Calculations on the (010) facet of bismuth selenochloride (space group Pnma) (4.2 Å film) with PBEsol+D3(BJ) yield a calculated band gap E_g of 2.27 eV. Calculations on the (110) facet of cubic gallium(III) arsenide (4.1 Å film) with PBE yield a calculated band gap E_g of 1.49 eV. In experiments on bulk GaAs (zincblende, F-43m), the band gap is 1.42 eV (297 K, earlier measurement quoted from literature). Calculations on a sheet of SnPt2S2Te4 with HSE06 yield a calculated band gap E_g of 1.60 eV. Calculations on MgPb4SnS6 (space group P2/m) with LDA yield a calculated band gap E_g of 0.00 eV. With r²SCAN, we obtain for the (11-20) facet of AlBNSb (space group P3m1) (6.8 Å film) a calculated band gap E_g of 0.61 eV. With PBEsol, we obtain for Al4PSbAs2 (space group Pm) a calculated band gap E_g of 0.61 eV. Calculations on RhPb2 (space group I4/mcm) with r²SCAN yield a calculated band gap E_g of 0.00 eV. In experiments on it, the band gap is 0 eV (C16, a metal, no gap). Calculations on the (10-10) facet of Ga5AlN6 (space group P31m) (14.4 Å film) with HSE06@PBE yield a calculated band gap E_g of 3.20 eV. With LDA, we obtain for PdSeS (space group P21/c) a calculated band gap E_g of 0.00 eV. Experimentally, PdSeS (PdS2 type) has a band gap of 0.65 eV. With PBE0@PBE, we obtain for Li4B2O5 (space group C2/c) a calculated band gap E_g of 7.42 eV. With LDA, we obtain for the (11-20) facet of manganese bismuth (space group P63/mmc) (8.4 Å film) a calculated band gap E_g of 0.00 eV. In experiments on bulk MnBi (low-temperature phase, NiAs type, P63/mmc), the band gap is 0 eV (metallic, no gap). Calculations on rorisite (CaFCl) (space group P4/nmm) with PBE+D4 yield a calculated band gap E_g of 5.68 eV. Calculations on a sheet of Ga2SeS with PBE yield a calculated band gap E_g of 2.01 eV. With HSE06, we obtain for the (110) facet of SrCa (space group P4/mmm) (14.4 Å film) a calculated band gap E_g of 0.00 eV. With r2SCAN+rVV10, we obtain for a two-dimensional crystal of α-molybdenum ditelluride (3 layers) a calculated band gap E_g of 0.95 eV. Measurements on MoTe2 (P63/mmc) find an optical gap of 1.1 eV (monolayer, direct). With HSE06, we obtain for BiSbSTe2 (space group R3m) a calculated band gap E_g of 0.67 eV.